First-principles data

* 1T-SnSe2 in P-3m1, two-dimensional crystal, 5 layers: PBE+D3(BJ) mean distance to the nearest neighbour 2.726 Å, height between the outermost atoms 27.23 Å, mean spacing of the layers 6.011 Å
* monoclinic MgCd4ZnSe6 in Cm, neutral Cd vacancy defect (Vac_{Cd}) (site 4 of 4), 36-atom cell, from the pure elements: SevenNet-l3i5 (machine-learned potential) formation energy 2.66 eV
* YSc4N5 in C2/m, (100) surface, 18.8 Å film: r2SCAN+SOC (remark: doubtful: it includes the strain energy of another functional's geometry) surface energy 3.09 J/m²
* monoclinic ordered GeS0.5Se0.5 in P2_1/m, two-dimensional crystal, 3 layers: rev-vdW-DF2 ionization energy 4.88 eV; vs experiment: GeS0.5Se0.5 (alloy, Pnma): ionisation energy = 5.6 eV (XPS)
* orthorhombic Si5C (100) in Imm2, 5.3 Å film: SCAN density of states within about 0.2 eV of the Fermi level 0.508 states/eV per atom
* tetragonal ordered Hf0.5Zr0.5GeO4 in I-4: DFT-PBEsol lattice constant a 4.855 Å, lattice constant c 10.48 Å
* β-Si3N4 in P63/m, C substituting for N (site 1 of 2), 1 in 24: DFT-PBEsol lattice constant a 7.670 Å, lattice constant c 2.906 Å, mean distance from the doped site to its 3 nearest neighbours 1.810 Å, change in volume per atom 0.952 %
* monoclinic TiGeSi in C2/c: DFT-PBEsol formation energy -0.58 eV per atom